Simulation summary

| compound | symmetry | theory | result | experiment |
|---|---|---|---|---|
| cubic MnNi6As | Fm-3m | r2SCAN+rVV10 | density 9.02 g/cm³; energy above competing phases 50 meV/atom; cohesive energy 4.65 eV/atom; states at Fermi level 0.55 per eV per atom | - |
| HgZnSeS | R3m | r2SCAN+rVV10 | lattice thermal conductivity in its best direction at 300 K by the Boltzmann equation in r2SCAN 2.01 W/(m K) | - |
| Tl2Cu2SnS4 | Ibam | HSE06 | strongest Raman line above 50 cm⁻¹ in HSE06 332 cm⁻¹; scattering efficiency of the strongest Raman line above 50 cm⁻¹ in HSE06 5574.8 10⁻⁹ per cm and steradian; scattering efficiency of all the Raman lines above 50 cm⁻¹, longitudinal ones aside, in HSE06 10732.3 10⁻⁹ per cm and steradian; share of the strongest Raman line in the spectrum's area, in HSE06 52 %; highest vibration at Γ, without the longitudinal shift, in HSE06 354 cm⁻¹ | - |
| orthorhombic Sr7Sn3O2 | Cmmm | r2SCAN | density 4.88 g/cm³; energy above competing phases 99 meV/atom; cohesive energy 3.78 eV/atom; states at Fermi level 0.35 per eV per atom | - |
| rhombohedral Fe15GaGe4 | R-3m | r2SCAN | largest atomic moment 2.72 μB; magnetisation 1.77 T; size of the spin polarisation at Fermi level 54 %; lead of parallel spins over the best other order 28 meV per magnetic atom | - |
| triclinic Fe13Ti7O30 | P1 | r2SCAN+U | largest atomic moment 3.90 μB; magnetisation 0.09 T; lead of parallel spins over the best other order -85 meV per magnetic atom | - |
| rhombohedral CaGa2Sb2O7 | R32 | r2SCAN | shear modulus 22 GPa; Young's modulus 59 GPa | - |
| tetragonal Sc5Bi4Se | I4/mmm | r2SCAN+rVV10 | net magnetic moment 0.0 μB/atom | - |
| tetragonal Cd2SiTe4 (100) | I-42m | r2SCAN+rVV10 | surface energy 0.4 J/m2 | - |
| tetragonal ScZr2N3 | I4/mmm | r2SCAN | resistivity at 300 K of a square wire 8 nm wide in r2SCAN, with any correction for spin-orbit coupling 22.8 μΩ cm; Drude lifetime of the electrons at 300 K in r2SCAN, with any correction for spin-orbit coupling 7.1 fs; phonon-limited resistivity at 77 K by Ziman's formula in r2SCAN, with any correction for spin-orbit coupling 1.03 μΩ cm; plasma energy in r2SCAN, with any correction for spin-orbit coupling 6.97 eV; rise of the phonon-limited resistivity with temperature at 300 K in r2SCAN, with any correction for spin-orbit coupling 0.450 % per K; ratio of the highest to the lowest resistivity by direction 1.32 | - |
| rhombohedral Mg2Cu3Zn | R-3m | r2SCAN | phonon-limited resistivity at 300 K 5 μΩ cm | - |
| monoclinic Y4MgS7 | Cm | r2SCAN+rVV10 | volume 22 Å³/atom | - |
| monoclinic (N2Se2S)(CF3SO3) | P2_1/c | HSE06+D3 | volume 15 Å³/atom | volume = 15.96 Å³/atom (diffraction) |
| monoclinic Na3InO3 | P2_1/c | r2SCAN | volume 15 Å³/atom | - |
| triclinic LiCrMo2O8 | P-1 | r2SCAN+U | largest atomic moment 2.38 μB; magnetisation 0.00 T; lead of parallel spins over the best other order -4 meV per magnetic atom | ordered moment = 2.3 μB (for Cr, low-temperature neutron diffraction) |
| BiRhSe | P213 | perturbation theory (r2SCAN) | electronic permittivity, as AMSET was given it 27.1 | - |
| orthorhombic Mg4RhGa3 | Pmm2 | r2SCAN | net magnetic moment 0.0 μB/atom | - |
| orthorhombic YRhGe2 (131) | Cmcm | r2SCAN | surface energy 1.0 J/m2 | - |
| trigonal SnTe2 | P-3m1 | optB86b-vdW | density 6.65 g/cm³; energy above competing phases 67 meV/atom; states at Fermi level 0.55 per eV per atom | - |
| TlSb | C2/m | r2SCAN | formation energy 0.0 eV/atom | - |
| γ′-Co4N | - | r2SCAN | largest atomic moment 2.15 μB; magnetisation 1.58 T; size of the spin polarisation at Fermi level 78 %; lead of parallel spins over the best other order 120 meV per magnetic atom | Co4N (Pm-3m): ordered moment = 1.48 μB (film, for Co, 300 K, XMCD) |
| tetragonal Ga2CS | I-42d | Boltzmann equation in r2SCAN | share of the lattice thermal conductivity that is tunnelling between modes at 300 K by the Boltzmann equation in r2SCAN 0.68 %; ratio of the best direction's lattice thermal conductivity to the worst's at 300 K by the Boltzmann equation in r2SCAN 1.39; lattice thermal conductivity in its worst direction at 300 K by the Boltzmann equation in r2SCAN 21.11 W/(m K); mean width of the phonons, as a share of their frequency, in r2SCAN at 300 K 0.6 %; mean lattice thermal conductivity in r2SCAN at 300 K 23.82 W/(m K) | - |
| zinc-blende BAs | - | r2SCAN+U+rVV10 | volume 14 Å³/atom | volume = 13.63 Å³/atom (diffraction) |
| cubic PbCd6O8 | Fm-3m | Boltzmann equation in r2SCAN | share of the lattice thermal conductivity that is tunnelling between modes at 300 K by the Boltzmann equation in r2SCAN 12.05 %; ratio of the best direction's lattice thermal conductivity to the worst's at 300 K by the Boltzmann equation in r2SCAN 1.00; lattice thermal conductivity in r2SCAN at 300 K in the worst direction 3.76 W/(m K); mean width of the phonons, as a share of their frequency, at 300 K by the Boltzmann equation in r2SCAN 6.28 %; mean lattice thermal conductivity at 300 K by the Boltzmann equation in r2SCAN 3.76 W/(m K) | - |